Compound, Space group, System, Theory, Remark, Result, experiment
Rb4CoNi3F12, R-3m, -, r²SCAN, -, largest spin moment on one atom 2.730 μB, -
YAgOSe, #160, under an applied pressure of 12 GPa, GGA-PBE, -, volume 17 Å³/atom, -
CsCl-type TaMo, -, -, GGA-PBEsol, -, density of states within about 0.2 eV of the Fermi level 0.583 states/eV per atom; mean Fermi velocity 8.113 10⁵ m/s; shear modulus (Hill average) 90.65 GPa; Young's modulus (Hill average) 242.5 GPa; elastic constant C11 414.2 GPa; elastic constant C12 166.0 GPa, -
WTiV2O8, #10, uniaxial strain ε = -3% along [001], MACE-MPA-0 (machine-learned potential), -, volume 11 Å³/atom, -
hcp Cd, -, -, RPBE, -, volume 24 Å³/atom, volume = 21.59 Å³/atom (diffraction)
Sn2HfS6, #164, "-3% biaxial strain in (0001), no Poisson relaxation", r2SCAN+D3(BJ), -, "hole mass (harmonic mean over directions) 0.390 m_e; energy relative to the unstrained cell 24.77 meV/atom; mean in-plane stress, positive in tension -6.094 GPa", -
VSnS4, #65, under an applied pressure of 6 GPa, GGA-PBE, -, density of states within about 0.2 eV of the Fermi level 0.316 states/eV per atom; spin polarisation near the Fermi level 63.29 %; largest spin moment on one atom 1.052 μB, -
cubic LaAlO3, Pm-3m, +3% uniaxial strain along [110], MACE-MPA-0 (machine-learned potential), -, volume 11 Å³/atom, unstrained LaAlO3 (Pm-3m): volume = 11.11 Å³/atom (diffraction)
Sb2O5, #14, -, r²SCAN, doubtful, hole mass (harmonic mean over directions) 1.234 m_e, -
VPt3Te8, P2/m, -, SevenNet-l3i5 (machine-learned potential), doubtful: it includes the strain energy of another functional's geometry, energy of formation -0.3 eV/atom, -
ZrAgZnC2, #119, (001) in-plane biaxial strain of -0.8%, GGA-PBE, -, lattice constant a 4.025 Å; lattice constant c 11.70 Å; density 5.056 g/cm³; mean distance to the nearest neighbour 2.126 Å; shortest distance from C to its first shell of neighbours 2.091 Å; longest distance from C to its first shell of neighbours 2.178 Å, -
K2SbNbO6, #6, -, r²SCAN, -, energy of formation -2.3 eV/atom, -
La4CoO7, C2/m, -, PBE+U, -, lattice constant a 13.29 Å; lattice constant b 4.110 Å; lattice constant c 9.313 Å; β of the conventional cell 132.9 °, -
EuCd2Sb2, #164, under an applied pressure of 6 GPa, r²SCAN, doubtful, density of states within about 0.2 eV of the Fermi level 0.120 states/eV per atom; spin polarisation near the Fermi level 81.32 %, -
BAl2As2Sb, #156, -, GGA-PBEsol, -, energy of formation 0.1 eV/atom, -
CsLaTe2, #166, -, DFT-LDA, -, energy of formation -1.5 eV/atom, -
Pb6C5Ge, #8, -, PET-OMat-S (machine-learned potential), -, volume 21 Å³/atom, -
B1 ZrN, -, -, GGA-PBE, -, volume 12 Å³/atom, volume = 11.99 Å³/atom (diffraction)
Cd3ZnSe4, #6, -, Stillinger-Weber (force field), -, energy relative to the P21 order 2.937 meV/atom, -
Cs2PbSnBr6, P4/mmm, on the lattice of Cs2PbSnI6, GGA-PBE, -, mean distance to the nearest neighbour 3.398 Å; mean distance from the Br site to its 2 nearest neighbours 3.179 Å, -
TaMoCo3Ni3, #6, -, EAM (force field), -, bulk modulus 134 GPa, -
Ta2NbWS8, #10, -, PW91, -, volume 19 Å³/atom, -
Cs2Li4Fe2O5, #14, -, PBE+U, -, lattice constant a 7.243 Å; lattice constant b 6.644 Å; lattice constant c 11.32 Å; β of the conventional cell 123.3 °, -
Ca3Mn2O7, #63, -, GGA-PBEsol, -, volume 11 Å³/atom, volume = 11.21 Å³/atom (diffraction)
HfPbSi2O8, #119, -, MACE-MPA-0 (machine-learned potential), -, bulk modulus 182 GPa, -
SnSi2GeO8, #2, -, DFT-LDA, doubtful: it includes the strain energy of another functional's geometry, energy of formation -2.5 eV/atom, -
InGa2As3, Imm2, -, SevenNet-0 (machine-learned potential), without LO-TO splitting, top optical phonon 215 cm-1, -
Ni2Bi2S3Se3, #146, -, rev-vdW-DF2, -, volume 22 Å³/atom, -
stannite Cu2HgSnSe4, -, -, SevenNet-0 (machine-learned potential), -, volume 26 Å³/atom, volume = 24.25 Å³/atom (diffraction)
ScAlO3, #12, (001) in-plane biaxial strain of +1.6%, GGA-PBEsol, -, "energy relative to the unstrained cell 5.647 meV/atom; mean in-plane stress, positive in tension 5.238 GPa", -
LiV2O4, P21/m, "-4.5% uniaxial strain along [001], other dimensions held", GGA-PBE, -, mean distance to the nearest neighbour 1.906 Å; shortest distance from O to its first shell of neighbours 1.825 Å; longest distance from O to its first shell of neighbours 2.099 Å, -
In5P2Sb3, #119, in the unit cell of In5As2Sb3, GGA-PBE, -, computed band gap 0.0 eV, -